compound; symmetry; case; experiment; theory; result
Hf2ZrNi3Al3; Amm2; -; -; DFT (PBEsol); formation energy from the elements -0.66 eV per atom
tetragonal In₂GaAs₃; I4̄m2, No. 119; neutral native arsenic interstitial, 30-atom supercell; -; DFT (PBE); "computed HOMO-LUMO gap 0.000 eV; computed widest band gap in the vicinity of the Fermi level 0.279 eV"
monoclinic ordered InTe₀.₅S₀.₅; Cm, No. 8; -; -; PET-MAD-S 1.6+D3(BJ) (machine-learned potential); highest zone-center phonon frequency of the computed cell 265.1 cm⁻¹
rhombohedral C₄Si(101̄1); R3̄m, No. 166; thickness t = 7.1 Å; -; non-SCC DFTB+LJ (tight binding); surface energy γ 1.57 J m-2
tetragonal ordered CdSe₀.₈Te₀.₂(100); I4̄m2, No. 119; thickness t = 8.9 Å; -; DFT (PBE); surface energy γ 0.24 J m-2
γ-MoC(112̄0); P6̄m2, No. 187; thickness t = 5.8 Å; -; DFT (PBEsol); "mean NN distance 2.077 Å; slab thickness between the outermost nuclei 4.125 Å; closest atom–atom distance 2.017 Å"
GaSe; P-6m2; -; band gap 1.95 eV (epsilon (2H) layered polytype, optical absorption); HSE06@PBE; "computed widest band gap in the vicinity of the Fermi level 1.497 eV; computed HOMO-LUMO gap 1.497 eV"
tetragonal MgSc₂Ga₂(100); P4/mbm, No. 127; thickness t = 3.6 Å; -; DFT (LDA); work function Φ 3.56 eV
trigonal MoSeTe; P3̄m1, No. 164; ultrathin sheet, 2 layers thick; -; PBE+D3(BJ); cleavage energy Ecl 0.65 J m-2
trigonal SnSSe; P3m1, No. 156; ultrathin sheet, 2 layers thick; -; r2SCAN+rVV10; ionization energy 6.31 eV
rock-salt PbSe; Fm3̄m, No. 225; -; volume 28.45 Å³/atom (120 K, diffraction); PW91; volume per atom 29.9 Å³/atom
orthorhombic RuS₂(001); Pnnm, No. 58; thickness t = 14.4 Å; -; DFT (r2SCAN); surface energy γ 1.58 J m-2